DFT results

- AgBa2TlI6 in R3: r2SCAN average volume per atom 47 Å^3/atom
- 2H-WSe2 in P63/mmc: GFN1-xTB (tight binding) average volume per atom 19 Å^3/atom; vs experimental value: volume = 20.26 Å³/atom (diffraction)
- F₃Sb in Cmcm, orthorhombic: rVV10 (remark: doubtful: it relaxed to a cell whose proportions differ from the given one's by over 8%) average volume per atom 14 Å^3/atom; vs experimental value: F3Sb (Ama2): volume = 16.76 Å³/atom (diffraction)
- MgBePb2As4 in I-4: PBEsol average volume per atom 26 Å^3/atom